When aluminum niobate in P2/c is calculated with HSE06, the static dielectric constant ε0 is 21.8. In the lab, AlNbO4 (C2/m) shows a static permittivity of 12 (ceramic, microwave frequency).
When CuTbTe2 in P3m1 is calculated with r²SCANh, the static dielectric constant ε0 is 16.2.
When Ca2Nb2O7 in C2/m is calculated with r2SCAN, the static dielectric constant ε0 is 11.0. In the lab, Ca2Nb2O7 (monoclinic, P21) shows a static permittivity of 45 (constant strain, 11 component).
When InCrTeO6 in P-31c is calculated with r²SCAN, with HSE06's ε∞, the static dielectric constant ε0 is 10.8.
We ran HSE06+D3 on ZrSe2 in P-3m1 and found that its static dielectric constant ε0 is 37.4.
When O8Ta2Zn3 in C2/c is calculated with r2SCAN, the static dielectric constant ε0 is 13.9.
We ran r2SCAN on melilite-type strontium magnesium disilicate and found that its static dielectric constant ε0 is 7.8. As measured, Sr2MgSi2O7 (P-421m) has a static permittivity of 8.3 (polycrystal, microwave measurement).
We ran r2SCAN on Cu2GeMgSe4 in I-42m and found that its static dielectric constant ε0 is 11.6.
When Ga2Mg2N4Sr in Cm is calculated with r²SCANh, the static dielectric constant ε0 is 15.2.
When O8Sr3Ta2 in I41/a is calculated with r2SCAN, the static dielectric constant ε0 is 16.4.
We ran HSEsol on InAsS3 in Cmc21 and found that its static dielectric constant ε0 is 33.2.
We ran r²SCAN+U, with HSE06's ε∞ on Ba2H6MnO6 in P21/c and found that its static dielectric constant ε0 is 14.1.